Crystal	Symmetry	System	Functional	Remark	Result	expt.
ordered CdS0.5Se0.5	R3m	As at the S position, +0.5% equibiaxial strain in (0001) ∥ cubic {111}, replacing 1 in every 7	PBEsol	-	substitution energy E_sub 2.23 eV	-
wurtzite GaP	P63mc	(10-10) surface, 6.7 Å film	PBE	-	theoretical bandgap 1.56 eV	GaP (P63mc): band gap 2.19 eV (nanostructure, film, 10 K, photoluminescence excitation)
SnGe3	Fmm2	neutral Ge vacancy (next to 3 Ge and 1 Sn), 32-atom cell	PW91	doubtful: a label or description may not fit the structure that was computed	density of states N(E) averaged over approximately E_F ± 0.4 eV 0.206 states/eV per atom	-
GaAl	Aem2	(100) surface, 9.1 Å film	PBE	doubtful	density of states N(E) averaged over approximately E_F ± 0.2 eV 0.225 states/eV per atom	-